Calculated properties

ZrTiO4 [P2/c], (001) surface, 7.7 Å film; LDA; ionization potential: 6.51 eV
cubic PdRu₃ [No. 221], (111) surface plane, 8.7 Å thick film; PBEsol; density of states within about 0.2 eV of the Fermi level: 1.523 states/eV per atom
cubic Li₆VBr₂Cl₆ [No. 225]; r2SCAN; formation energy: -1.93 eV/atom
LaMg4Si3 [P4/mmm], neutral H interstitial, 32-atom cell, from the pure elements; MACE-MPA-0 (machine-learned potential); formation energy: 0.12 eV
rhombohedral Y₂ScInN₄ [No. 160], neutral Sc-site vacancy, 32-atom supercell at -3.6% (0001) epitaxial strain; PBE (remark: doubtful: the moment doesn't fit the electron count, so bands are partly filled on this k-mesh); net spin moment of the cell: 0.613 μB; largest spin moment on one atom: 0.225 μB
monoclinic Co₃NiSi₄ [No. 4], (001) surface plane, 8.9 Å thick film; PBE; surface energy: 1.39 J/m2
wurtzite mercury sulfide, (101̄0) surface plane, 7.2 Å thick film; r2SCAN; mean distance to the nearest neighbour: 2.485 Å; distance between the film's outermost nuclei: 5.433 Å; shortest distance between two atoms: 2.447 Å
FeCoPt2 [Cmmm], Ni substituting for Co (next to 2 Co, 2 Fe and 8 Pt), 25% Ni; PBEsol; density of states within about 0.4 eV of the Fermi level: 1.012 states/eV per atom; spin polarisation near the Fermi level: -42.73 %; net spin moment of the cell: 20.97 μB; largest spin moment on one atom: 2.986 μB
orthorhombic Ga₃PAsSb [No. 44]; PBE; bulk modulus: 57 GPa
tetragonal TiRhCoAl [No. 99], (110) surface plane, 4.2 Å thick film; RPBE; work function: 4.42 eV
orthorhombic GeSiO₄ [No. 20], (110) surface plane, 10.2 Å thick film; HSE06@PBE; theoretical band gap: 5.68 eV
gallium phosphide, (110) surface plane, 3.8 Å thick film; PBEsol; mean distance to the nearest neighbour: 2.282 Å; distance between the film's outermost nuclei: 2.332 Å; shortest distance between two atoms: 2.282 Å
tetragonal In₅GaP₆ [No. 115], neutral In-site vacancy (site 3 of 3), 24-atom host supercell; PBEsol; mean outward shift of the defect site's first shell of neighbours: -0.215 Å; largest shift of a host atom: 0.220 Å
orthorhombic boron nitride [No. 42], nanosheet, 1 ML; rev-vdW-DF2; cleavage energy: 0.34 J/m2
HfTaSi2 [R-3m], neutral Ta-on-Hf antisite, 28-atom cell; PBEsol; density of states within about 0.4 eV of the Fermi level: 0.505 states/eV per atom
rhombohedral BiSbS₃ [No. 160], nanosheet, 1 ML; PBE+D3(BJ); formation energy: -0.35 eV/atom
monoclinic CdMg₂ZnS₃Se [No. 8]; r²SCAN+rVV10; electron effective mass: 0.22 m_e
monoclinic Li₂MnO₃; PBEsol; lattice constant a: 4.894 Å; lattice constant b: 8.462 Å; lattice constant c: 4.988 Å [observed: a = 4.926, b = 8.512, c = 5.022 Å (monoclinic layered, powder XRD, on the paper's own axes)]
GeC, sheet; HSE06; theoretical widest gap near the Fermi level: 2.849 eV; theoretical gap between filled and empty levels: 2.849 eV
Y2TaNbO8 [C2], neutral Y vacancy (site 2 of 2), 24-atom cell, from the pure elements; PBE (remark: doubtful: it includes the strain energy of another functional's geometry); formation energy: 14.33 eV
Ru2P [Fm-3m]; PBEsol; density of states within about 0.2 eV of the Fermi level: 1.236 states/eV per atom; mean Fermi velocity: 4.994 10⁵ m/s
trigonal Si₃CGe₂ [No. 156], (112̄0) surface plane, 9.1 Å thick film; PBE; work function: 4.48 eV
trigonal silicon carbide [No. 156], (112̄0) surface plane, 4.6 Å thick film; PBE; surface energy: 2.47 J/m2 [observed: SiC (phase not stated): mean surface energy = 2.8 J/m² (ceramic)]
alpha-tantalum hemicarbide [No. 164], (101̄0) surface plane, 5.4 Å thick film; PBEsol; surface energy: 3.84 J/m2
Y2AlSnSi2 [C2/m]; revPBE; volume: 21.6 Å³/atom
W3MoS8 [P-6m2], P substituting for S (site 2 of 4), 1 in 24; rVV10; substitution energy: 1.80 eV
orthorhombic Hf₂TiN₃ [No. 71]; vdW-DF2; density of states within about 0.2 eV of the Fermi level: 0.384 states/eV per atom
rhombohedral KO₃Br [No. 160]; PBEsol; volume: 16.8 Å³/atom [observed: volume = 16.95 Å³/atom (diffraction)]
tetragonal lithium gallate [No. 141], (001) surface plane, 6.4 Å thick film; HSE06; theoretical smallest direct gap: 3.553 eV [observed: bulk LiGaO2 (Pna21): band gap = 5.6 eV (powder, optical band gap)]
tetragonal LaRu₂P₂ [No. 139], (100) surface plane, 8.1 Å thick film; r2SCAN (remark: doubtful: it includes the strain energy of another functional's geometry); surface energy: 1.67 J/m2
zinc blende boron phosphide; GFN1-xTB (tight binding); volume: 12.0 Å³/atom [observed: volume = 11.77 Å³/atom (diffraction)]
trigonal SnSi₃ [No. 164], substitutional P on the Si site (next to 4 Si), 1 in every 24 substituted; PBEsol; substitution energy: 0.19 eV